Computed values

Q: What does DFT-PBE give for Pb3SiS8 (R-3m) (remark: doubtful: it includes the strain energy of another functional's geometry)?
A: The E_f is -0.08 eV/atom.

Task: estimate the DFT-PBEsol result for zircon-type ScPO₄ (I4₁/amd) (under biaxial strain of -0.5% in the (001) plane).
Answer: calculated direct gap E_g,dir 5.002 eV

Q: What does DFT-PBEsol give for NiCu3Al4 (Pmmm) (+2.4% uniaxial strain along [100]) (remark: doubtful: the k-mesh, or the interpolation on it, may be too coarse)?
A: The near-Fermi-level density of states (DOS, window half-width ≈ 0.2 eV) is 0.218 states/eV per atom.

Q: What does DFT-PBE give for Cd₂Hg₃SeTe₄ (Imm2)?
A: The mean atomic volume is 34.4 Å^3/atom.

Task: estimate the DFT-HSE06 result for NaLa2FeO6 (R-3) (+2% biaxial strain in the (11-20) plane).
Answer: largest local spin magnetic moment μ_spin 2.844 μ_B

Q: What does DFT-PBE give for double perovskite Cs2AgInF6 (Fm-3m) (-3% uniaxial strain along [001]) (remark: doubtful)?
A: The directionally averaged hole effective mass (harmonic mean) is 1.855 m0.

Task: estimate the PET-OMat-S (machine-learned potential) result for Ni₃Ag₃Sn₂ (P-4m2) (under biaxial strain of -1% in the (110) plane).
Answer: mean atomic volume 15.8 Å^3/atom

Q: What does DFT-PBE give for Cd3Pb3S5Se (P3m1)?
A: The effective mass of electrons is 0.79 m0.

Q: What does TASK give for Cd₆S₃Se₂Te (P3m1) (under biaxial strain of -0.75% in the (0001) plane)?
A: The calculated direct gap E_g,dir is 1.066 eV.

Q: What does DFT-PBE give for Fe₂SSe (P2₁/m) ([100] axis strained uniaxially by -3%)?
A: The largest local spin magnetic moment μ_spin is 2.656 μ_B, the strain energy E_s is 3.305 meV per atom and the applied uniaxial stress (σ > 0 for tension) is -2.331 GPa.

Task: estimate the DFT (LDA) result for ReSSe (P-3m1).
Answer: near-Fermi-level density of states (DOS, window half-width ≈ 0.2 eV) 0.627 states/eV per atom, G_VRH 34.00 GPa, Hill Young's modulus E_H 86.45 GPa, single-crystal elastic constant C11 153.4 GPa, single-crystal elastic constant C12 4.28 GPa and single-crystal elastic constant C13 47.32 GPa

Task: estimate the PBE0@PBE result for an ultrathin sheet of ZrS₂.
Answer: calculated direct gap E_g,dir 3.548 eV

Task: estimate the DFT-r2SCAN result for Pb₄C₃Ge (Amm2).
Answer: near-Fermi-level density of states (DOS, window half-width ≈ 0.2 eV) 0.173 states/eV per atom

Q: What does HSE06@PBE give for HfZrO₄ (Pc) (under biaxial strain of -0.5% in the (001) plane)?
A: The calculated band gap is 5.99 eV.

Task: estimate the DFT-PBE result for SnSi₃CGe₃ (Cm) (under biaxial strain of +3% in the (001) plane).
Answer: strain energy E_s 17.60 meV per atom and average in-plane stress (tensile positive) 4.426 GPa

Q: What does GW (G0W0@PBE) give for cubic BaTiO₃ (Pm-3m)?
A: The calculated band gap is 3.05 eV.
When it is measured, the band gap is 3.41 eV (thermal gap from high-temperature equilibrium conductivity (above 600 C), conductivity minimum vs PO2).

Task: estimate the DFT-PBE result for Mg2STe (P3m1) (at 1.5 GPa).
Answer: calculated band gap 1.55 eV

Q: What does DFT-r2SCAN give for B₃PAs₂ (Imm2) (under biaxial strain of +2.4% in the (100) plane)?
A: The mean atomic volume is 13.5 Å^3/atom.

Task: estimate the DFT-PBE result for an ultrathin sheet of SnS₂.
Answer: ionization potential 6.82 eV

Task: estimate the PET-MAD-S 1.6+D3(BJ) (machine-learned potential) result for HfSi₅N₈ (Pm) (under biaxial strain of +1.2% in the (001) plane).
Answer: strain energy E_s 3.594 meV per atom and average in-plane stress (tensile positive) 4.243 GPa

Task: estimate the DFT-PBE result for CrTaTe4 (Cmmm).
Answer: magnetic moment 0.46 μB per atom

Q: What does DFT-PBEsol give for In₃GaP₄ (Pmmm) (at 3 GPa)?
A: The mean atomic volume is 19.0 Å^3/atom.

Q: What does DFT (LDA) give for VMoN₂ (R-3m) (remark: doubtful: it includes the strain energy of another functional's geometry)?
A: The E_f is -1.16 eV/atom.

Task: estimate the DFT-PBE result for Lu₂FeGa₃ (P6₃/mmc).
Answer: magnetic moment 0.00 μB per atom

Task: estimate the DFT-PBE result for Mg4SSeTe2 (P3m1).
Answer: crystallographic density D_x 3.269 g/cc, average nearest-neighbour interatomic distance 2.622 Å, unit-cell parameter a 4.366 Å, unit-cell parameter c 14.26 Å and average distance from the Mg site to its 4 nearest neighbors 2.679 Å

Q: What does optB86b-vdW give for CuO (P4₂/mmc) (under biaxial strain of -4.5% in the (001) plane)?
A: The calculated band gap is 0.00 eV.

Q: What does DFT (LDA) give for YGaAl₂N₄ (C2/m) ([100] axis strained uniaxially by +0.5%)?
A: The effective mass of electrons is 0.43 m0.

Q: What does PW91 give for an ultrathin sheet of C (uniaxial strain of +0.5% in the sheet plane, transverse to the shortest primitive vector)?
A: The calculated band gap is 0.00 eV.

Q: What does PBE+D3(BJ) give for MoVS₃Te (P3m1)?
A: The near-Fermi-level density of states (DOS, window half-width ≈ 0.2 eV) is 0.416 states/eV per atom, the DOS spin polarization near E_F is -48.48 % and the largest local spin magnetic moment μ_spin is 0.602 μ_B.

Q: What does r2SCAN+rVV10 give for WMoO₆ (P2₁/m) (under biaxial strain of +2% in the (001) plane)?
A: The calculated band gap is 2.20 eV.

Q: What does TPSS give for BaSrFeBiO₆ (F-43m) (remark: not the ground state; doubtful)?
A: The near-Fermi-level density of states (DOS, window half-width ≈ 0.2 eV) is 0.119 states/eV per atom and the DOS spin polarization near E_F is -75.55 %.

Q: What does DFT (LDA) give for AlN ([11-20] axis strained uniaxially by -1%) (remark: without LO-TO splitting)?
A: The highest optical phonon frequency at Γ is 736 cm^-1.
In experiments on AlN (F-43m), the highest zone-centre phonon is 646 cm⁻¹ (film, infrared spectroscopic ellipsometry).